Calculated properties

Formula & Symmetry & Case & Functional & Mean atomic volume [Å3/atom] & expt. \\
\hline
Ni$_7$Pt$_5$ & P2, #3 & - & DFT-r2SCAN & 12.9 & - \\
double perovskite O$_6$Sr$_2$TaY & - & - & DFT-HSE06 & 14.0 & volume 14.04 Å³/atom (293 K, diffraction) \\
La7BiTa8O8N16 & Fmm2 & no spin & DFT-HSE06 & 13.2 & - \\
ZrTa2Pd9 & I4/mmm & - & DFT-r2SCAN & 15.5 & - \\
Al$_2$MgS$_4$ & P$\bar{3}$m1, #164 & - & r2SCAN+rVV10 & 20.5 & Al2MgS4 (Pnma): volume 19.10 Å³/atom (diffraction) \\
Al$_7$CuO$_{32}$Ru$_8$ & P$\bar{1}$, #2 & - & DFT-r2SCAN & 9.8 & - \\
chalcopyrite-type LiN$_2$P & - & - & DFT-r2SCAN & 9.3 & volume 9.31 Å³/atom (diffraction) \\
double perovskite HoO$_6$Sr$_2$Ta & - & - & DFT-PBEsol & 13.8 & - \\
Bi$_2$O$_7$Os$_2$ pyrochlore & - & - & DFT-r2SCAN & 12.7 & - \\
GeNTh & P2$_1$/m, #11 & - & DFT-r2SCAN & 20.4 & - \\
CaNi2Sn & Pmma & - & DFT-r2SCAN & 18.2 & - \\
RbC$_4$O$_3$N$_2$H$_4$Cl & P2$_1$/c, #14 & - & DFT-r2SCAN & 12.9 & - \\
Hf3ZrN & Cm & - & DFT-r2SCAN & 18.6 & - \\
TeY$_2$Zn$_2$ & R$\bar{3}$m, #166 & - & DFT-r2SCAN & 24.2 & - \\
HfS$_3$Tl$_2$ & P2$_1$/m, #11 & - & DFT-HSE06 & 26.8 & - \\
Al$_{16}$HgNi$_7$O$_{32}$ & Cm, #8 & - & r2SCAN+U & 9.6 & - \\
As$_4$Ca$_3$Pd$_4$ & Immm, #71 & - & DFT-r2SCAN & 20.1 & - \\
ZrMnSi & Pnma & - & DFT-r2SCAN & 16.2 & - \\
GeMn & P2$_1$3, #198 & - & DFT-r2SCAN & 14.3 & - \\
Ge$_4$Zr$_5$ & Pnma, #62 & - & DFT-r2SCAN & 19.4 & - \\
AgAlO2 & Pna21 & - & DFT-HSE06 & 12.8 & volume 12.73 Å³/atom (diffraction) \\
ordered In$_{1.5}$Al$_{0.5}$O$_3$ & R$\bar{3}$, #148 & - & DFT-r2SCAN & 11.8 & - \\
Al$_3$PtTi$_2$ & Cmmm, #65 & - & DFT-r2SCAN & 15.4 & - \\
Nb$_4$O$_{48}$P$_8$S$_3$Sc$_4$Se & P1, #1 & - & r2SCANh & 14.5 & - \\
Ba$_{24}$CO$_{72}$Pt$_3$Ti$_{20}$ & P3m1, #156 & - & DFT-r2SCAN & 13.5 & - \\
La$_4$N$_5$Y & I4/m, #87 & - & DFT-r2SCAN & 17.9 & - \\
Ag$_3$NO$_3$Se & R3c, #161 & - & DFT-r2SCAN & 14.9 & - \\
La4Bi2Te & I-42d & - & DFT-r2SCAN & 33.7 & - \\
Cu$_{2}$InBSe$_{4}$ & I$\bar{4}$ & - & DFT-r2SCAN & 20.6 & - \\
OsSc$_2$Zn & Fm$\bar{3}$m, #225 & - & DFT-r2SCAN & 17.2 & - \\
NaO$_4$ScTi & Pmc2$_1$, #26 & - & r2SCAN+rVV10 & 10.9 & - \\
KTP-type AsO$_5$RbSn & - & - & DFT-HSE06 & 16.0 & - \\